Simulation summary

[PET-OMAD-S (machine-learned potential)] Ga4C3 (R-3m): bulk modulus = 140 GPa
[SevenNet-l3i5 (machine-learned potential)] Ta4N5 (I4/m): average volume per atom = 11.4 A^3/atom
[DFT (PBEsol)] Au3Cu (Pm-3m), +1.5% biaxial strain in the (001) plane: calculated VBM–CBM gap = 0.00 eV [lab value: unstrained Au3Cu (ordered L1_2, Pm-3m): band gap = 0 eV (metallic, no gap)]
[MACE-MPA-0 (machine-learned potential)] Ag3In3Sn2 (Pm) (remark: without LO-TO splitting): highest phonon wavenumber at q = 0 (without LO–TO splitting) = 129 cm^-1
[EAM (force field)] PdNi3 (R-3m): bulk modulus = 152 GPa
[DFT (PBEsol)] TaTeSe, 2D sheet, +0.8% in-plane uniaxial strain perpendicular to the shortest lattice vector: N(E) within ~0.2 eV of EF = 0.889 states/eV per atom, strain-induced change in total energy = 0.381 meV/atom, uniaxial stress as force per unit width (positive for tension) = 0.699 N/m
[DFT (PBEsol)] rhombohedral Sb (R-3m), +2% uniaxial strain along [11-20] (remark: without LO-TO splitting): highest phonon wavenumber at q = 0 (without LO–TO splitting) = 137 cm^-1 [lab value: unstrained Sb (R-3m): highest zone-centre phonon = 150.8 cm⁻¹ (single crystal, 290 K, femtosecond pump-probe reflectivity)]
[MACE-MPA-0 (machine-learned potential)] Sr2TiVO6 (P4/mmm), (100) in-plane biaxial strain of -0.8%: average volume per atom = 12.0 A^3/atom
[DFT (PBE)] Co11Pd3 (P3m1): N(E) within ~0.4 eV of EF = 0.938 states/eV per atom, DOS spin polarization near EF = -59.67 %, maximum local spin moment = 1.745 μ_B
[DFT (PBEsol)] RuCuAl2 (P4/mmm): N(E) within ~0.2 eV of EF = 0.374 states/eV per atom, average Fermi velocity = 6.362 10⁵ m/s, isotropic shear modulus μ (Hill approximation) = 75.36 GPa, Young's modulus (Voigt–Reuss–Hill average) = 198.1 GPa, elastic stiffness constant C11 = 312.5 GPa, elastic stiffness constant C12 = 75.70 GPa
[DFT (PBEsol)] AsSbSTe2, 2D sheet: calculated lowest direct band-gap energy E_dir = 0.914 eV
[LDA+U] Na4FeO3 (Cc): net magnetization = 0.50 μ_B/atom
[HSE06@PBE] In2GaAlSe6 (Cm): calculated lowest direct band-gap energy E_dir = 1.219 eV
[DFT (PBEsol)] Rb2Zn3GeAs4 (C222), (001)-plane biaxial strain: +2%, cell clamped out of plane (remark: doubtful): N(E) within ~0.2 eV of EF = 0.129 states/eV per atom
[SevenNet-0 (machine-learned potential)] GdLaAg4Sn4 (P4mm), -1% biaxial strain in the (110) plane: strain-induced change in total energy = 1.049 meV/atom, mean biaxial stress (tension positive) = -0.669 GPa
[HSE06@PBE] InAlGa2S6 (Cm), +1.5% uniaxial strain along [010]: calculated VBM–CBM gap = 2.46 eV